DFT results

We ran PET-OMAD-S (machine-learned potential) on PbSnSSe (R3m) and found that its bulk modulus B0 is 53 GPa.
When α-PbO2-type SnO2 (Pbcn) is calculated with r2SCAN meta-GGA, the bulk modulus B0 is 200 GPa. In experiments on SnO2 (Pbcn), the bulk modulus is 208 GPa (powder, X-ray diffraction in a diamond anvil cell).
We ran DFT (PBE) on GeSi3O8 (P2/m) (on the lattice of ZrSi3O8) and found that its bulk modulus B0 is 149 GPa.
We ran PET-MAD-S 1.6 (machine-learned potential) on TiVMoSi6 (P2) and found that its bulk modulus B0 is 170 GPa.
We ran PET-OMat-S (machine-learned potential) on Ba4Y2ScGaSe10 (Cm) and found that its bulk modulus B0 is 30 GPa.
We ran LDA+SOC on AlB2-type ThAl2 and found that its bulk modulus B0 is 95 GPa.
When IrCu (P-6m2) is calculated with PET-OMat-S (machine-learned potential), the bulk modulus B0 is 222 GPa.
We ran DFT (PBEsol) on BaMgOS (Cmcm) and found that its bulk modulus B0 is 60 GPa.
When LiLaMgP2 (Pmmm) is calculated with SevenNet-0 (machine-learned potential) (remark: doubtful: it relaxed to a cell whose proportions differ from the given one's by over 8%), the bulk modulus B0 is 60 GPa.
We ran DFT (PBEsol) on In2PAs (P3m1) and found that its bulk modulus B0 is 59 GPa.
When HfNbC2 (P4/mmm) is calculated with DFT (PBEsol), the bulk modulus B0 is 287 GPa.
We ran PET-OMat-S (machine-learned potential) on Mn3Fe3Ni4 (P4/mmm) and found that its bulk modulus B0 is 108 GPa.
When Al3PAsSb (P3m1) is calculated with DFT (PBEsol), the bulk modulus B0 is 68 GPa.
When Li2MgCd (P63/mmc) is calculated with PET-MAD-S 1.6 (machine-learned potential), the bulk modulus B0 is 28 GPa.
We ran DFT (PBEsol) on Ca3PF3 (Pm-3m) and found that its bulk modulus B0 is 51 GPa.
When Ga2AlPAs2 (I-4m2) is calculated with GFN1-xTB (tight binding), the bulk modulus B0 is 63 GPa.
When InGaAsP (Pmn21) is calculated with PET-OMat-S (machine-learned potential), the bulk modulus B0 is 60 GPa.
We ran MACE-MPA-0 (machine-learned potential) on Cu2RhPt (P3m1) and found that its bulk modulus B0 is 179 GPa.
We ran CHGNet 0.3.0 (machine-learned potential) on W (Im-3m) and found that its bulk modulus B0 is 264 GPa. In experiments on it, the bulk modulus is 314 GPa (at low temperature).
We ran r2SCAN meta-GGA on Hg4S3Se (P3m1) and found that its bulk modulus B0 is 56 GPa.
When Ta3Nb2C5 (C2/m) is calculated with MACE-MPA-0 (machine-learned potential), the bulk modulus B0 is 363 GPa.
We ran rVV10 on α-SnO and found that its bulk modulus B0 is 39 GPa. Experimentally, it has a bulk modulus of 35 GPa (powder, energy-dispersive X-ray diffraction under pressure).
We ran rSCAN on ScAlN2 (P4/mmm) and found that its bulk modulus B0 is 233 GPa.
We ran DFT (PBE) on CdHg2Se3 (P3m1) and found that its bulk modulus B0 is 43 GPa.
We ran DFT (PBEsol) on GaAlN2 (P3m1) and found that its bulk modulus B0 is 196 GPa.
We ran PET-MAD-S 1.6 (machine-learned potential) on CaZnPI (R3m) and found that its bulk modulus B0 is 27 GPa.
We ran PET-OMAD-S (machine-learned potential) on KAg2NbS4 (I-42m) (remark: doubtful: it relaxed to a cell whose proportions differ from the given one's by over 8%) and found that its bulk modulus B0 is 36 GPa.
When LaSb2As3 (P-6m2) is calculated with PET-OMAD-S (machine-learned potential), the bulk modulus B0 is 64 GPa.
When Hf3Zr2S3Se7 (P3m1) is calculated with MACE-MPA-0+D3(BJ) (machine-learned potential), the bulk modulus B0 is 32 GPa.
When Nb2Mo2Se7Te (P3m1) is calculated with PBE+D3(BJ), the bulk modulus B0 is 53 GPa.
We ran PET-OMat-S (machine-learned potential) on Ge4SSeTe2 (C2/m) and found that its bulk modulus B0 is 50 GPa.
We ran MACE-MPA-0 (machine-learned potential) on Ge2COS (Cc) and found that its bulk modulus B0 is 43 GPa.